2H-silicon carbide (P = 5 GPa) was studied in PBEsol, where its static dielectric constant ε0 equals 10.5. As measured, SiC (phase not stated) at ambient pressure has a static permittivity of 9.8 (approximate). Within PBE, ordered Hf0.6Ti0.4N [C2/m] (under biaxial strain of +0.75% in the (100) plane) is found to have a volume of 11.1 A^3/atom. Within Stillinger-Weber (force field), zinc-blende cadmium selenide [F-43m] is found to have a volume of 27.7 A^3/atom. When CdSe (P63mc) is measured, the volume is 28.05 Å³/atom (diffraction). layered hexagonal aluminum nitride (uniaxial strain ε = +1.2% along [0001]) was studied in PBE, where its average transverse strain equals -0.292 %. Within PET-OMAD-S (machine-learned potential), WVB2 [Pmm2] (remark: doubtful: it relaxed to a cell whose proportions differ from the given one's by over 8%) is found to have a lowest zone-center optical phonon frequency (negative if imaginary) of 181.6 cm^-1. Within TPSS, Bi3La [Pm-3m] is found to have a lowest zone-center optical phonon frequency (negative if imaginary) of 73.55 cm^-1. Within PBEsol, Sr2LaNbO6 [Pmm2] is found to have a volume of 17.1 A^3/atom. Within optB88-vdW, ordered W0.25Mo0.75Te2 [Pmm2] (remark: doubtful: it includes the strain energy of another functional's geometry) is found to have a formation energy from the elements of -0.16 eV atom⁻¹.